Formula  Symmetry  Case  Functional  Remark  Result  measured
tetragonal WSiAs  P4/nmm  -  PET-OMAD-S (machine-learned potential)  without LO-TO splitting  highest zone-center phonon frequency 458 cm-1  -
TiCoAgAl  P4mm  -1.2% biaxial strain in the (001) plane  PBEsol  without LO-TO splitting  highest zone-center phonon frequency 316 cm-1  -
tetragonal CdPbO2  P4mm  6 GPa  rev-vdW-DF2  -  change in volume -13.08 %  -
ringwoodite (Mg2SiO4)  -  under uniaxial strain of -2.4% in the [110] direction  MACE-MPA-0+D3(BJ) (machine-learned potential)  -  volume 9.4 Å³/atom  unstrained Mg2SiO4 (Fd-3m): volume = 9.36 Å³/atom (diffraction)
hexagonal BaCa2Co6O12  P-6  -  r2SCAN  -  net magnetic moment 0.00 μB/atom  -
Ba3ZrSn2O9  P-3m1  -  PBEsol  doubtful: it includes the strain energy of another functional's geometry  formation energy -2.71 eV/atom  -
rhombohedral TlAlPAs  R3m  -  PET-OMat-S (machine-learned potential)  -  formation energy -0.13 eV/atom  -
tetragonal In6P3As2Sb  P-4m2  2 GPa  revTPSS  -  theoretical smallest direct gap 0.195 eV  -
B2 RuAl  Pm-3m  +0.8% uniaxial strain along [001]  r2SCAN+rVV10  -  density of states within about 0.2 eV of the Fermi level 0.756 states/eV per atom; mean Fermi velocity 5.813 10⁵ m/s; energy relative to the unstrained cell 0.670 meV/atom; uniaxial stress, positive in tension 2.032 GPa  -
orthorhombic Cu2Ag3Sn  Amm2  1.5 GPa  PBEsol  -  volume 15.8 Å³/atom  -
orthorhombic AlGaS2Te  Imm2  -  r2SCAN  -  volume 25.8 Å³/atom  -
Sn5MgO6  P4mm  +1.6% biaxial strain in the (001) plane, other dimensions held  r2SCAN+D3(BJ)  -  mean distance to the nearest neighbour 2.172 Å; shortest distance from O to its first shell of neighbours 1.981 Å; longest distance from O to its first shell of neighbours 2.261 Å  -